Calculated properties

CMo2 (P-3m1) (-0.75% biaxial strain in the (10-10) plane) was studied in PET-OMAD-S (machine-learned potential), where its mean atomic volume equals 12.2 Å³/atom. Within r²SCAN+D3(BJ), trigonal SrH2S2 (#164) is found to have a mean atomic volume of 21.6 Å³/atom. Within EAM (force field), orthorhombic Pd4Au (#71) (+1.5% isotropic strain within the (010) plane) is found to have a mean atomic volume of 15.3 Å³/atom. Within DFT-PBEsol, wurtzite ZnO (#186) (-1% [1-100] uniaxial strain) is found to have a mean atomic volume of 11.7 Å³/atom. As measured, unstrained ZnO (P63mc) has a volume of 11.80 Å³/atom (diffraction). Within optB88-vdW, monoclinic B3AlSb4 (#6) is found to have a mean atomic volume of 21.5 Å³/atom. Within hybrid DFT (HSE06), trigonal SiC (#156) (+3% isotropic strain within the (11-20) plane) is found to have a mean atomic volume of 10.8 Å³/atom. When unstrained SiC (R3m) is measured, the volume is 10.33 Å³/atom (diffraction). Within MS1, Ag2PtPd (P4/mmm) is found to have a mean atomic volume of 15.7 Å³/atom. LaIr3Ni2 (P6/mmm) was studied in DFT-PBEsol, where its mean atomic volume equals 15.9 Å³/atom. monoclinic MgC2 (#12) was studied in DFT (LDA), where its mean atomic volume equals 11.4 Å³/atom. hexagonal KScTe2 (#194) was studied in hybrid DFT (HSE06), where its mean atomic volume equals 32.6 Å³/atom. SnSi4Ge2C (Cm) (-3% biaxial strain in the (001) plane) was studied in DFT (r2SCAN), where its mean atomic volume equals 18.5 Å³/atom. Within DFT-PBEsol, InP (P63/mmc) is found to have a mean atomic volume of 20.6 Å³/atom. As measured, InP (F-43m) has a volume of 25.03 Å³/atom (diffraction). tetragonal AgCu2SbTe4 (#121) (-1.5% isotropic strain within the (110) plane) was studied in DFT-PBEsol, where its mean atomic volume equals 28.2 Å³/atom. trigonal NaInSe2 (#164) was studied in r²SCAN+rVV10, where its mean atomic volume equals 23.8 Å³/atom. In the lab, NaInSe2 (R-3m) shows a volume of 23.79 Å³/atom (diffraction). O1-NiO2 was studied in r²SCAN+D3(BJ), where its mean atomic volume equals 9.8 Å³/atom. Within DFT (r2SCAN), rhombohedral Rb2InBiI6 (#146) (external pressure of 1 GPa) is found to have a mean atomic volume of 45.1 Å³/atom. Within DFT-PBEsol, tetragonal GeS2 (#122) (+3% isotropic strain within the (001) plane) is found to have a mean atomic volume of 24.0 Å³/atom. In the lab, unstrained GeS2 (I-42d) shows a volume of 22.88 Å³/atom (diffraction). Within PET-OMAD-S (machine-learned potential), CaMgInZn2 (F222) is found to have a mean atomic volume of 21.5 Å³/atom. Within DFT (LDA), hexagonal ZnSe (external pressure of 2 GPa) is found to have a mean atomic volume of 21.0 Å³/atom. As measured, ZnSe (P63mc) at ambient pressure has a volume of 22.39 Å³/atom (diffraction). Within DFT-PBEsol, tetragonal V2Mn (#139) (-1.5% isotropic strain within the (110) plane) is found to have a mean atomic volume of 11.7 Å³/atom. Within DFT (r2SCAN), tetragonal BaNbCuAs2 (#119) is found to have a mean atomic volume of 22.8 Å³/atom. trigonal Ga5In3As8 (#156) was studied in MACE-MPA-0 (machine-learned potential), where its mean atomic volume equals 26.1 Å³/atom. Within SOGGA, tetragonal BaCa4Cd (#123) is found to have a mean atomic volume of 38.6 Å³/atom. Y3InN (Pm-3m) was studied in hybrid DFT (HSE06), where its mean atomic volume equals 22.1 Å³/atom. trigonal Sc3AlO6 (#164) was studied in DFT-PBEsol, where its mean atomic volume equals 11.6 Å³/atom. BaRhCoAs2 (F222) was studied in DFT-PBEsol, where its mean atomic volume equals 19.7 Å³/atom. LaCr2Si2C (P4/mmm) (+0.5% uniaxial strain along [001]) was studied in r²SCAN+rVV10, where its mean atomic volume equals 14.4 Å³/atom. trigonal NiAuAl2 (#156) was studied in DFT-PBEsol, where its mean atomic volume equals 14.7 Å³/atom. Within DFT-PBEsol, trigonal ScAu2AgGa2 (#164) is found to have a mean atomic volume of 17.2 Å³/atom. rock-salt SnSe (-1.5% [111] uniaxial strain) was studied in DFT (LDA), where its mean atomic volume equals 25.6 Å³/atom. In the lab, unstrained SnSe (Fm-3m) shows a volume of 27.27 Å³/atom (diffraction). Within AM05, rhombohedral Pd4Ag (#166) is found to have a mean atomic volume of 14.8 Å³/atom. Within DFT (r2SCAN), tetragonal NiCuZnAl (#99) is found to have a mean atomic volume of 12.1 Å³/atom.